Simulation summary

crystal & space group & functional & result & experiment \\
\hline
KLiTiS₃ & C2/c, monoclinic & r²SCAN & formation energy per atom -1.58 eV/atom & - \\
Li2Mg(CO3)2 & R-3 & HSE06 & computed E_g^dir 7.34 eV & - \\
ordered NiSn₀.₂Si₀.₈ & Cmc2₁, orthorhombic & r²SCAN & mass density 6.69 g/cm³; atomization energy per atom 4.93 eV/atom; density of states at the Fermi energy 0.253 per eV per atom & - \\
tetragonal SrTiO₃ & I4/mcm, tetragonal & DD-r²SCANH with spin-orbit coupling & computed energy band gap 3.78 eV & band gap = 3.25 eV (perovskite, single crystal, 8 K, time-gated photoluminescence) \\